Simulation summary

BaSr3O4 (space group Pm-3m) was studied in rigid-ion Morse (force field) (remark: without LO-TO splitting), where its highest optical phonon frequency at Γ equals 443 cm^-1.
Within HSE06, Al2RhNi (space group R3m, rhombohedral) (fixed NiAgAl2 cell) (remark: without LO-TO splitting) is found to have a highest optical phonon frequency at Γ of 331 cm^-1.
GaHg3Sr (space group I4mm, tetragonal) (-1.5% axial strain in the [100] direction) was studied in r²SCAN (remark: without LO-TO splitting), where its highest optical phonon frequency at Γ equals 174 cm^-1.
Within r²SCAN, γ-tellurium dioxide (space group P2_12_12_1, orthorhombic) (shear strain of +4.5% between the [010] and [001] directions) (remark: without LO-TO splitting) is found to have a highest optical phonon frequency at Γ of 813 cm^-1. When unstrained TeO2 (alpha-TeO2 tetragonal, P41212) is measured, the highest zone-centre phonon is 784 cm⁻¹ (single crystal, polarized Raman).
Within GGA-PBEsol, AlBN2 (space group P-4m2) (at 5 GPa) (remark: without LO-TO splitting) is found to have a highest optical phonon frequency at Γ of 955 cm^-1.
Within HSE06, Y4P3Sb (space group Cmmm, orthorhombic) (remark: without LO-TO splitting) is found to have a highest optical phonon frequency at Γ of 297 cm^-1.
IrTiGe (space group P-6m2, hexagonal) (uniaxially strained by +1.5% along [0001], zero transverse strain) was studied in HSE06 (remark: without LO-TO splitting), where its highest optical phonon frequency at Γ equals 265 cm^-1.
silicon diselenide (SiSe2) (space group I-42d, tetragonal) was studied in r²SCAN (remark: without LO-TO splitting), where its highest optical phonon frequency at Γ equals 448 cm^-1. Measurements on SiSe2 (bulk chain structure of edge-sharing tetrahedra, Ibam) find a highest zone-centre phonon of 515 cm⁻¹ (Raman).